DFT results

As measured, HfSe2 (phase not stated) has a band gap of 1.13 eV (indirect, bulk).
Task: estimate the GLLB-SC result for HfSe2 (P42/nmc).
Answer: theoretical VBM–CBM gap 0.82 eV

Q: What does PBE+D3(BJ) give for orthorhombic ordered Hf0.5Zr0.5F4 (C222)?
A: The theoretical VBM–CBM gap is 5.78 eV.

Q: What does DFT-PBEsol give for tetragonal AlIrRh2 (P4/mmm) (lattice fixed to that of IrCo2Al)?
A: The theoretical VBM–CBM gap is 0.00 eV.

Task: estimate the HSE06@PBE result for monoclinic InNbO2Te2 (P21).
Answer: theoretical VBM–CBM gap 1.00 eV

Task: estimate the AM05 result for TiSF2 (P4/mmm) (on the lattice of HfSF2).
Answer: theoretical VBM–CBM gap 0.20 eV

Task: estimate the DFT-PBE result for cubic Cd2Na (Fd-3m).
Answer: theoretical VBM–CBM gap 0.00 eV

As measured, RbI (Fm-3m) at ambient pressure has an optical gap of 5.7 eV (lowest absorption peak).
Task: estimate the GW (G0W0@LDA) result for rock-salt RbI (Fm-3m) (at 0.5 GPa).
Answer: theoretical VBM–CBM gap 5.93 eV

In experiments on Ba2BiO6Ta (R-3), the band gap is 3.2 eV (film, 40 nm, optical absorption).
Task: estimate the HSE06@PBE result for cubic Ba2BiO6Ta (Fm-3m) (+2% [001] uniaxial strain).
Answer: theoretical VBM–CBM gap 3.81 eV